We ran GGA-PBEsol on MoV2CrO6 [#146] and found that its a is 4.735 Å, its unit cell dimension c is 14.81 Å, its mass per unit volume is 5.992 g cm⁻³, its ⟨dNN⟩ is 1.947 Å, its minimum distance from Cr to its nearest neighbors is 1.928 Å and its longest center-to-vertex distance in the Cr coordination polyhedron is 1.995 Å.
When MnTiTe4 [#12] ((100) biaxial strain, ε = -1.6%) is calculated with r2SCAN+rVV10, the a is 14.61 Å, the b-axis lattice constant is 3.792 Å, the unit cell dimension c is 6.503 Å, the mass per unit volume is 6.296 g cm⁻³, the ⟨dNN⟩ is 2.729 Å and the minimum distance from Mn to its nearest neighbors is 2.717 Å.
We ran r²SCAN on AuCuFe2O4 [P-6m2] and found that its a is 3.031 Å, its unit cell dimension c is 11.92 Å, its mass per unit volume is 7.637 g cm⁻³, its ⟨dNN⟩ is 1.959 Å, its minimum distance from Au to its nearest neighbors is 2.055 Å and its longest center-to-vertex distance in the Au coordination polyhedron is 2.055 Å.
When SrGe2P2 [#166] (uniaxial strain ε = -0.75% along [0001]) is calculated with r2SCAN+rVV10, the a is 3.882 Å, the unit cell dimension c is 24.96 Å, the mass per unit volume is 4.508 g cm⁻³, the ⟨dNN⟩ is 2.617 Å, the minimum distance from Ge to its nearest neighbors is 2.515 Å and the longest center-to-vertex distance in the Ge coordination polyhedron is 2.515 Å.
We ran HSE on GaMgSiN3 [#9] and found that its a is 9.499 Å, its b-axis lattice constant is 5.491 Å, its unit cell dimension c is 4.980 Å, its mass per unit volume is 4.197 g cm⁻³, its ⟨dNN⟩ is 1.818 Å and its cell angle beta (conventional cell) is 90.05 degrees.
When GeSc4Se7 [#164] (uniaxial strain ε = +0.75% along [11-20]) is calculated with r2SCAN+rVV10, the a is 3.883 Å, the unit cell dimension c is 22.00 Å, the mass per unit volume is 4.632 g cm⁻³, the ⟨dNN⟩ is 2.671 Å, the minimum distance from Se to its nearest neighbors is 2.603 Å and the longest center-to-vertex distance in the Se coordination polyhedron is 2.874 Å.
When Y4CaSrO8 [#38] ((001) biaxial strain, ε = -2.4%) is calculated with r²SCAN, the a is 10.74 Å, the b-axis lattice constant is 3.253 Å, the unit cell dimension c is 11.26 Å, the mass per unit volume is 5.162 g cm⁻³, the ⟨dNN⟩ is 2.249 Å and the minimum distance from Ca to its nearest neighbors is 2.298 Å.
When NbZrHf2S8 [#156] is calculated with r2SCAN+D3(BJ), the a is 3.573 Å, the unit cell dimension c is 23.40 Å, the mass per unit volume is 5.119 g cm⁻³, the ⟨dNN⟩ is 2.526 Å, the minimum distance from Zr to its nearest neighbors is 2.542 Å and the longest center-to-vertex distance in the Zr coordination polyhedron is 2.543 Å.
We ran r²SCAN on Zn7S3Te4 [#160] and found that its a is 4.115 Å, its unit cell dimension c is 70.41 Å, its mass per unit volume is 5.136 g cm⁻³ and its ⟨dNN⟩ is 2.456 Å.
We ran GGA-PBEsol on Ti3Co5 [Cmmm] (+0.5% uniaxial strain along [001]) and found that its a is 6.398 Å, its b-axis lattice constant is 7.619 Å, its unit cell dimension c is 3.880 Å, its mass per unit volume is 7.696 g cm⁻³, its ⟨dNN⟩ is 2.432 Å and its minimum distance from Co to its nearest neighbors is 2.387 Å.
When MoRaF6 [#166] ((11-20) biaxial strain, ε = +1%) is calculated with r²SCAN, the a is 7.689 Å, the unit cell dimension c is 7.527 Å, the mass per unit volume is 5.688 g cm⁻³, the ⟨dNN⟩ is 2.071 Å, the minimum distance from F to its nearest neighbors is 1.944 Å and the longest center-to-vertex distance in the F coordination polyhedron is 1.977 Å.
We ran r²SCAN on Al8Rh5Ir [#10] ((001) biaxial strain, ε = +1.5%) and found that its a is 7.257 Å, its b-axis lattice constant is 4.255 Å, its unit cell dimension c is 7.217 Å, its mass per unit volume is 7.350 g cm⁻³, its ⟨dNN⟩ is 2.514 Å and its minimum distance from Al to its nearest neighbors is 2.490 Å.
We ran GGA-PBEsol on cerium fluorosulfide [#129] ((001) biaxial strain, ε = +1.5%) and found that its a is 3.939 Å, its unit cell dimension c is 6.805 Å, its mass per unit volume is 6.013 g cm⁻³, its ⟨dNN⟩ is 2.632 Å, its minimum distance from S to its nearest neighbors is 2.823 Å and its longest center-to-vertex distance in the S coordination polyhedron is 3.452 Å. When unstrained CeSF (P4/nmm) is measured, a = 3.992, c = 6.947 Å (diffraction). When unstrained CeSF (tetragonal PbFCl type, P4/nmm) is measured, the density is 5.62 g/cm³ (298 K, directly measured, not X-ray).
When CuNbO3 [P21/c] (-1% biaxial strain in the (001) plane) is calculated with r²SCAN, the a is 5.586 Å, the b-axis lattice constant is 5.074 Å, the unit cell dimension c is 7.788 Å, the mass per unit volume is 6.178 g cm⁻³, the ⟨dNN⟩ is 1.915 Å and the minimum distance from O to its nearest neighbors is 1.872 Å.
We ran r²SCAN on SnGeSi3 [#12] and found that its a is 13.29 Å, its b-axis lattice constant is 4.035 Å, its unit cell dimension c is 9.878 Å, its mass per unit volume is 3.952 g cm⁻³, its ⟨dNN⟩ is 2.405 Å and its cell angle beta (conventional cell) is 119.0 degrees.
We ran HSE on NiFr2H4 [#139] (P = 4.5 GPa) and found that its a is 5.740 Å, its unit cell dimension c is 8.278 Å, its mass per unit volume is 6.196 g cm⁻³, its ⟨dNN⟩ is 1.926 Å, its minimum distance from Fr to its nearest neighbors is 2.943 Å and its longest center-to-vertex distance in the Fr coordination polyhedron is 2.943 Å.
When Hf2Se3 [#148] is calculated with r²SCAN, the a is 6.475 Å, the unit cell dimension c is 18.84 Å, the mass per unit volume is 8.651 g cm⁻³ and the ⟨dNN⟩ is 2.680 Å.
We ran r²SCAN on SnMg2GeP4 [#82] and found that its a is 5.819 Å, its unit cell dimension c is 11.08 Å, its mass per unit volume is 3.221 g cm⁻³ and its ⟨dNN⟩ is 2.409 Å.
We ran r²SCAN on SnSi4CGe4 [#119] and found that its a is 3.815 Å, its unit cell dimension c is 27.43 Å, its mass per unit volume is 4.439 g cm⁻³ and its ⟨dNN⟩ is 2.313 Å.
We ran r²SCAN on alpha-titanium ((11-20) biaxial strain, ε = +0.5%) and found that its a is 2.943 Å, its unit cell dimension c is 4.664 Å, its mass per unit volume is 4.567 g cm⁻³, its ⟨dNN⟩ is 2.878 Å, its minimum distance from Ti to its nearest neighbors is 2.878 Å and its longest center-to-vertex distance in the Ti coordination polyhedron is 2.943 Å. Experimentally, unstrained Ti (P63/mmc) has a density of 4540 kg/m³ (at STP). Experimentally, unstrained Ti (hcp (A3), P63/mmc) has a = 2.95, c = 4.7 Å.
When PdPt4Ni3 [I4/mmm] (+0.5% biaxial strain in the (110) plane) is calculated with GGA-PBEsol, the a is 3.810 Å, the unit cell dimension c is 14.80 Å, the mass per unit volume is 16.43 g cm⁻³, the ⟨dNN⟩ is 2.618 Å, the minimum distance from Pd to its nearest neighbors is 2.682 Å and the longest center-to-vertex distance in the Pd coordination polyhedron is 2.715 Å.
We ran HSE on Al4GaIn3SbAs7 [#6] ((100) biaxial strain, ε = +1.2%) and found that its a is 7.173 Å, its b-axis lattice constant is 4.210 Å, its unit cell dimension c is 14.01 Å, its mass per unit volume is 4.668 g cm⁻³, its ⟨dNN⟩ is 2.522 Å and its minimum distance from As to its nearest neighbors is 2.451 Å.
When Ba2MnMoO6 [Fm-3m] is calculated with GGA-PBEsol, the a is 8.004 Å, the mass per unit volume is 6.755 g cm⁻³ and the ⟨dNN⟩ is 2.137 Å. In the lab, Ba2MnMoO6 (Fm-3m) shows a = 8.182 Å (rock-salt-ordered double perovskite).
We ran r²SCAN on Ti4NiAg [P4/mmm] (+2% biaxial strain in the (110) plane) and found that its a is 2.966 Å, its unit cell dimension c is 10.95 Å, its mass per unit volume is 6.178 g cm⁻³, its ⟨dNN⟩ is 2.695 Å, its minimum distance from Ti to its nearest neighbors is 2.576 Å and its longest center-to-vertex distance in the Ti coordination polyhedron is 3.115 Å.
We ran r²SCAN on Ir4ScMg [#216] (uniaxial strain ε = +0.5% along [111]) and found that its a is 7.342 Å, its mass per unit volume is 14.07 g cm⁻³, its ⟨dNN⟩ is 2.739 Å, its minimum distance from Ir to its nearest neighbors is 2.587 Å, its longest center-to-vertex distance in the Ir coordination polyhedron is 2.605 Å and its strain averaged over the two transverse directions is -0.141 %.
We ran GGA-PBEsol on NiPtFeMn [#99] (remark: not the ground state) and found that its a is 3.046 Å, its unit cell dimension c is 5.502 Å, its mass per unit volume is 11.86 g cm⁻³, its ⟨dNN⟩ is 2.520 Å, its minimum distance from Ni to its nearest neighbors is 2.476 Å and its longest center-to-vertex distance in the Ni coordination polyhedron is 3.046 Å.
We ran r2SCAN+D3(BJ) on Nb3TiS8 [#164] ((0001) biaxial strain, ε = -3%) and found that its a is 6.541 Å, its unit cell dimension c is 5.920 Å, its mass per unit volume is 4.414 g cm⁻³, its ⟨dNN⟩ is 2.423 Å, its minimum distance from Ti to its nearest neighbors is 2.406 Å and its longest center-to-vertex distance in the Ti coordination polyhedron is 2.406 Å.
When a free-standing 2D crystal of CrCoS2Br2 (uniaxial strain of -1% parallel to the shortest primitive vector) is calculated with GGA-PBEsol, the a is 3.375 Å, the b-axis lattice constant is 9.017 Å, the ⟨dNN⟩ is 2.311 Å, the thickness t measured between outermost atomic centres is 5.776 Å, the minimum distance from S to its nearest neighbors is 2.207 Å and the longest center-to-vertex distance in the S coordination polyhedron is 2.395 Å.
When α-NbO2 [I41/a] is calculated with r²SCAN, the a is 13.72 Å, the unit cell dimension c is 5.992 Å, the mass per unit volume is 5.881 g cm⁻³, the ⟨dNN⟩ is 1.954 Å and the minimum pair distance r_min around Nb sites is 1.922 Å. Measurements on it find a = 13.7, c = 5.987 Å (low-temperature tetragonal, 298 K) and a density of 5.9 g/cm³ (X-ray).
We ran r²SCAN on Nb2Mg3O8 [#12] (uniaxial strain ε = -3% along [100]) and found that its a is 10.16 Å, its b-axis lattice constant is 6.134 Å, its unit cell dimension c is 5.178 Å, its mass per unit volume is 4.242 g cm⁻³, its ⟨dNN⟩ is 1.899 Å and its minimum distance from Mg to its nearest neighbors is 2.049 Å.
When Sn2Pb4STe5 [#156] is calculated with GGA-PBEsol, the a is 4.455 Å, the unit cell dimension c is 21.80 Å, the mass per unit volume is 7.695 g cm⁻³ and the ⟨dNN⟩ is 3.119 Å.
When CuAuPd6 [#123] (uniaxial strain ε = -1.2% along [001]) is calculated with r²SCAN, the a is 3.925 Å, the unit cell dimension c is 7.688 Å, the mass per unit volume is 12.60 g cm⁻³, the ⟨dNN⟩ is 2.712 Å, the minimum distance from Cu to its nearest neighbors is 2.691 Å and the longest center-to-vertex distance in the Cu coordination polyhedron is 2.776 Å.